compound	space group	theory	remark	result	observed
Y2ZnRuO6	P21/m	DFT-r2SCAN	-	maximum local magnetic moment 1.10 μB; Js 0.00 T; ferromagnetic stabilization energy relative to the lowest competing magnetic order -3 meV per magnetic atom	-
BaHfAl	Pmmn	DFT-r2SCAN	the magnetic order is undecided	maximum local magnetic moment 0.11 μB; Js 0.00 T; absolute spin polarisation at the Fermi level 23 %	-
Mo5O12	Ia-3d, cubic	r2SCAN+U	-	maximum local magnetic moment 1.68 μB; Js 0.00 T; ferromagnetic stabilization energy relative to the lowest competing magnetic order -10.6 meV per magnetic atom	-
Ni3V2O8	Cmce	r2SCAN+U	the magnetic order is undecided	maximum local magnetic moment 1.68 μB; Js 0.17 T; ferromagnetic stabilization energy relative to the lowest competing magnetic order 0.0 meV per magnetic atom	ordered moment = 2.4 μB (single crystal, for Ni, 0.1 K, single-crystal neutron diffraction)
FeZrF7	P4_2/n, tetragonal	r2SCAN+U+rVV10	the magnetic order is undecided	maximum local magnetic moment 4.08 μB; Js 0.00 T; ferromagnetic stabilization energy relative to the lowest competing magnetic order -1 meV per magnetic atom	-
TiTa2Fe2GeC3	P4/mmm, tetragonal	DFT-r2SCAN	-	maximum local magnetic moment 2.04 μB; Js 0.00 T; absolute spin polarisation at the Fermi level 0.00 %; ferromagnetic stabilization energy relative to the lowest competing magnetic order -30.4 meV per magnetic atom	-
Ca2La3Ge5	Pnma, orthorhombic	DFT-r2SCAN	the magnetic order is undecided	maximum local magnetic moment 0.11 μB; Js 0.05 T; absolute spin polarisation at the Fermi level 38 %	-
Mg3VN2Se2	P2_1/c, monoclinic	r2SCAN+rVV10	the magnetic order is undecided	maximum local magnetic moment 1.25 μB; Js 0.09 T; absolute spin polarisation at the Fermi level 94 %; ferromagnetic stabilization energy relative to the lowest competing magnetic order 0.0 meV per magnetic atom	-
SrMn(CO3)2	P63/mmc	r2SCAN+U	-	maximum local magnetic moment 4.18 μB; Js 0.00 T; ferromagnetic stabilization energy relative to the lowest competing magnetic order -10 meV per magnetic atom	-
LaCo2F7	P2_1, monoclinic	r2SCAN+U	-	maximum local magnetic moment 2.65 μB; Js 0.00 T; ferromagnetic stabilization energy relative to the lowest competing magnetic order -8 meV per magnetic atom	-
CaFeO2	R-3m	r2SCAN+U	the magnetic order is undecided	maximum local magnetic moment 3.54 μB; Js 0.00 T; ferromagnetic stabilization energy relative to the lowest competing magnetic order 0.0 meV per magnetic atom	-
Ba3ScInN4	C2/c, monoclinic	DFT-r2SCAN	-	maximum local magnetic moment 0.23 μB; Js 0.00 T; absolute spin polarisation at the Fermi level 0.00 %; ferromagnetic stabilization energy relative to the lowest competing magnetic order -40 meV per magnetic atom	-
ZrTiCr2Ge2	P4/nmm, tetragonal	DFT-r2SCAN	-	maximum local magnetic moment 2.97 μB; Js 0.00 T; absolute spin polarisation at the Fermi level 0.00 %; ferromagnetic stabilization energy relative to the lowest competing magnetic order -378 meV per magnetic atom	-
Ra2BaIrO6	P-1, triclinic	DFT-r2SCAN	the magnetic order is undecided	maximum local magnetic moment 1.21 μB; Js 0.04 T; ferromagnetic stabilization energy relative to the lowest competing magnetic order -29 meV per magnetic atom	-
CaZn2CoTe4	Pmn2_1, orthorhombic	DFT-r2SCAN	-	maximum local magnetic moment 2.29 μB; Js 0.00 T; ferromagnetic stabilization energy relative to the lowest competing magnetic order -169 meV per magnetic atom	-
Y3Ni6N	Cm, monoclinic	DFT-r2SCAN	the magnetic order is undecided	maximum local magnetic moment 0.49 μB; Js 0.12 T; absolute spin polarisation at the Fermi level 35 %; ferromagnetic stabilization energy relative to the lowest competing magnetic order 0.0 meV per magnetic atom	-
Sc6Ge	P-31m, trigonal	DFT-r2SCAN	-	maximum local magnetic moment 0.17 μB; Js 0.00 T; absolute spin polarisation at the Fermi level 0.00 %; ferromagnetic stabilization energy relative to the lowest competing magnetic order -24 meV per magnetic atom	-
Y2Fe3Ru	R-3m, rhombohedral	DFT-r2SCAN	-	maximum local magnetic moment 2.81 μB; Js 0.79 T; absolute spin polarisation at the Fermi level 25 %; ferromagnetic stabilization energy relative to the lowest competing magnetic order 11 meV per magnetic atom	-
Sr3RhO5	P2_1/m, monoclinic	DFT-r2SCAN	the magnetic order is undecided	maximum local magnetic moment 0.53 μB; Js 0.09 T; absolute spin polarisation at the Fermi level 100 %	-
Th2MnCoC2H2	P4_2/mnm, tetragonal	DFT-r2SCAN	-	maximum local magnetic moment 1.80 μB; Js 0.00 T; absolute spin polarisation at the Fermi level 0.00 %; ferromagnetic stabilization energy relative to the lowest competing magnetic order -140.9 meV per magnetic atom	-
YCo3Si	Imma, orthorhombic	DFT-r2SCAN	the magnetic order is undecided	maximum local magnetic moment 2.08 μB; Js 0.79 T; absolute spin polarisation at the Fermi level 44 %; ferromagnetic stabilization energy relative to the lowest competing magnetic order 3 meV per magnetic atom	-
BaSr2Tc3O9	I4/mmm	HSEsol	-	maximum local magnetic moment 1.53 μB; Js 0.00 T; ferromagnetic stabilization energy relative to the lowest competing magnetic order -450 meV per magnetic atom	-
Pt3RhO5	P1, triclinic	DFT-r2SCAN	-	maximum local magnetic moment 0.75 μB; Js 0.00 T; absolute spin polarisation at the Fermi level 0.00 %; ferromagnetic stabilization energy relative to the lowest competing magnetic order -5 meV per magnetic atom	-
GeIrF8	C2/c, monoclinic	r2SCAN+rVV10	the magnetic order is undecided	maximum local magnetic moment 0.43 μB; Js 0.00 T; ferromagnetic stabilization energy relative to the lowest competing magnetic order -1 meV per magnetic atom	-
HgSc5Cr5F30	I-4, tetragonal	r2SCAN+U	the magnetic order is undecided	maximum local magnetic moment 2.41 μB; Js 0.06 T; ferromagnetic stabilization energy relative to the lowest competing magnetic order -1 meV per magnetic atom	-
VOF	P2/m, monoclinic	r2SCAN+U	-	maximum local magnetic moment 1.51 μB; Js 0.00 T; ferromagnetic stabilization energy relative to the lowest competing magnetic order -63 meV per magnetic atom	-
NiFeAl2S5	R3m	r2SCAN+rVV10	the magnetic order is undecided	maximum local magnetic moment 3.27 μB; Js 0.08 T; absolute spin polarisation at the Fermi level 22 %	-
Ni9Sn	Cmmm, orthorhombic	DFT-r2SCAN	the magnetic order is undecided	maximum local magnetic moment 0.86 μB; Js 0.53 T; absolute spin polarisation at the Fermi level 69 %; ferromagnetic stabilization energy relative to the lowest competing magnetic order 0.0 meV per magnetic atom	-
Ba2LuO5	P-1, triclinic	DFT-r2SCAN	the magnetic order is undecided	maximum local magnetic moment 0.27 μB; Js 0.04 T; absolute spin polarisation at the Fermi level 70 %; ferromagnetic stabilization energy relative to the lowest competing magnetic order 0.0 meV per magnetic atom	-
Ho2Fe2Ge2N	C2/m	DFT-r2SCAN	4f moments left out	maximum local magnetic moment 2.58 μB; Js 0.00 T; absolute spin polarisation at the Fermi level 0.00 %; ferromagnetic stabilization energy relative to the lowest competing magnetic order -11 meV per magnetic atom	-
Ga2SnVO4	P-1, triclinic	r2SCAN+U+rVV10	-	maximum local magnetic moment 1.96 μB; Js 0.00 T; absolute spin polarisation at the Fermi level 0.00 %; ferromagnetic stabilization energy relative to the lowest competing magnetic order -93 meV per magnetic atom	-
TiCu3P2	P21/m	r2SCAN+rVV10	the magnetic order is undecided	maximum local magnetic moment 0.39 μB; Js 0.00 T; absolute spin polarisation at the Fermi level 0.00 %; ferromagnetic stabilization energy relative to the lowest competing magnetic order -1 meV per magnetic atom	-